Computed values

We ran LDA on VSnSe₄ (P2/m, monoclinic) (+1.2% uniaxial strain parallel to [001]) and found that its density of states within about 0.2 eV of the Fermi energy is 0.577 states/eV per atom, its spin polarisation near the Fermi level is 21.23 % and its maximum spin magnetic moment on a single atom is 0.653 μ_B.
We ran PBE on Ti₂HfCN₂ (P3̄m1, trigonal) (in the unit cell of Ti₂VCN₂) and found that its mean nearest-neighbour (NN) spacing is 2.105 Å and its average of the 6 shortest interatomic distances from the Hf site is 2.150 Å.
When Ge3Si3N8 (P31c) (+2% biaxial strain in the (0001) plane) is calculated with MACE-MPA-0 (machine-learned potential), the energy relative to the unstrained structure is 10.54 meV atom⁻¹ and the mean in-plane stress σ_∥ (positive = tensile) is 7.116 GPa.
When KLiNbCl₆ (F4̄3m, cubic) is calculated with PBEsol, the atomic volume is 24.8 Å3/atom.
When rock-salt scandium nitride (-2.25% biaxial strain parallel to (001), zero out-of-plane strain) is calculated with PBE, the calculated E_gap is 0.00 eV. As measured, unstrained ScN (Fm-3m) has a band gap of 0.9 eV.
We ran PBEsol on Al₄GaN₅ (R3m, rhombohedral) (+0.8% equibiaxial strain in (0001)) and found that its effective mass of electrons is 0.38 m_0.
When MgZrO3 (Cm) is calculated with HSE06@PBE, the calculated E_gap is 4.94 eV.
When Al (Fm-3m) is calculated with PBE, the second-order elastic constant C44 is 35.02 GPa. In the lab, it shows a C44 of 28.3 GPa (fcc, single crystal).
We ran SCAN on TiNbGa₂ (Pmmm, orthorhombic) (-2.25% biaxial strain parallel to (001), zero out-of-plane strain) and found that its density of states within about 0.2 eV of the Fermi energy is 0.407 states/eV per atom, its mean Fermi speed is 5.493 10⁵ m/s, its energy relative to the unstrained structure is 17.87 meV atom⁻¹ and its mean in-plane stress σ_∥ (positive = tensile) is -8.973 GPa.
When RuCo (R-3m) is calculated with PBE (remark: not the ground state), the density of states within about 0.2 eV of the Fermi energy is 1.291 states/eV per atom, the mean Fermi speed is 4.280 10⁵ m/s, the spin polarisation near the Fermi level is -18.85 % and the maximum spin magnetic moment on a single atom is 1.075 μ_B.
When delta-cesium lead iodide (Pnma, orthorhombic) is calculated with PBE (remark: doubtful: it includes the strain energy of another functional's geometry), the E_f is -1.16 eV per atom. Measurements on it find a formation enthalpy of -538.9 kJ/mol (solution calorimetry in DMSO).
We ran PET-OMat-S (machine-learned potential) on Co₄NiSi₁₀ (I4/mmm, tetragonal) and found that its E_f is -0.44 eV per atom.
When LuHfNO2 (Pmma) is calculated with r2SCAN, the effective mass of electrons is 0.45 m_0.
When a sheet of MoReSe₄ is calculated with MS2, the work function φ is 4.46 eV.
When AgAuPb4 (I422) is calculated with MACE-MPA-0 (machine-learned potential), the E_f is -0.04 eV per atom.
We ran PBE+D3(BJ) on gamma-copper(I) bromide (F4̄3m, cubic) (+1% uniaxial strain parallel to [111]) (remark: without LO-TO splitting) and found that its maximum zone-center phonon frequency (no LO-TO splitting) is 155 1/cm. In experiments on unstrained CuBr (F-43m), the highest zone-centre phonon is 135 cm⁻¹ (77 K, inelastic neutron scattering).
When wurtzite gallium phosphide (-1.5% equibiaxial strain in (0001)) is calculated with PBE, the atomic volume is 20.3 Å3/atom. Experiment gives unstrained GaP (F-43m) a volume of 20.24 Å³/atom (diffraction).
We ran PBE on cubic ruthenium ditelluride (+3% biaxial strain parallel to (001), zero out-of-plane strain) (remark: without LO-TO splitting) and found that its maximum zone-center phonon frequency (no LO-TO splitting) is 206 1/cm. Experiment gives unstrained RuTe2 (Pa-3) a highest zone-centre phonon of 247 cm⁻¹ (single crystal, 80 K, far-infrared reflectance peak).
We ran PBEsol on Hf₃Si₃N₈ (P31c, trigonal) (in the unit cell of Ge₃Si₃N₈) and found that its calculated E_gap is 2.79 eV.
We ran PBE on Zn₂SSe (R3m, rhombohedral) (pressure: 3 GPa) and found that its atomic volume is 20.9 Å3/atom.
When RuNi₃Si₈ (C2/m, monoclinic) is calculated with PBE, the atomic volume is 13.8 Å3/atom.
When Cr₃TaCN₃ (P3m1, trigonal) (+1.6% [0001] uniaxial strain, lateral dimensions fixed) is calculated with PET-MAD-S 1.6 (machine-learned potential), the energy relative to the unstrained structure is 4.702 meV atom⁻¹ and the σ (uniaxial, tension positive) is 10.27 GPa.
We ran LDA on GeGa2Te4 (I-4m2) (on the lattice of GeSb2Te4) and found that its density of states within about 0.2 eV of the Fermi energy is 0.664 states/eV per atom.
When Pb₅CdSe₆ (C2/m, monoclinic) is calculated with GFN1-xTB (tight binding) (remark: without LO-TO splitting), the maximum zone-center phonon frequency (no LO-TO splitting) is 176 1/cm.
We ran PBEsol on cubic zirconia (remark: doubtful) and found that its mean nearest-neighbour (NN) spacing is 2.194 Å, its lattice parameter a is 5.067 Å and its average of the 8 shortest interatomic distances from the Zr site is 2.194 Å. Experiment gives ZrO2 (Fm-3m) a = 5.08 Å (fluorite).
We ran r2SCAN+D4 on CaMg₂As₂ (P3̄m1, trigonal) and found that its effective mass of electrons is 0.39 m_0.
When InGaAl2Sb4 (Pmm2) is calculated with PBE, the calculated E_g^dir is 0.535 eV.
We ran PBE on 6H-zinc selenide and found that its effective mass of electrons is 0.09 m_0. Experiment gives ZnSe (phase not stated) an electron mass of 0.16 m_e (4.2 K, photoluminescence).
When TaTi₂C₃ (P3̄m1, trigonal) is calculated with PBEsol, the c-axis resistivity–mean free path product is 10.76 10⁻¹⁶ Ω m².
We ran PBE on ZrMo₃N₄ (Cmmm, orthorhombic) (in the unit cell of ZrTi₃N₄) and found that its density of states within about 0.2 eV of the Fermi energy is 0.630 states/eV per atom.
When MgPd₃ (Cmmm, orthorhombic) is calculated with AM05, the density of states within about 0.2 eV of the Fermi energy is 0.684 states/eV per atom.
When MgCdSe₂ (P3m1, trigonal) is calculated with LDA, the mass per unit volume is 4.637 g/cm^3, the mean nearest-neighbour (NN) spacing is 2.566 Å, the lattice parameter a is 4.221 Å, the unit-cell edge length c is 6.838 Å and the average of the 4 shortest interatomic distances from the Se site is 2.579 Å.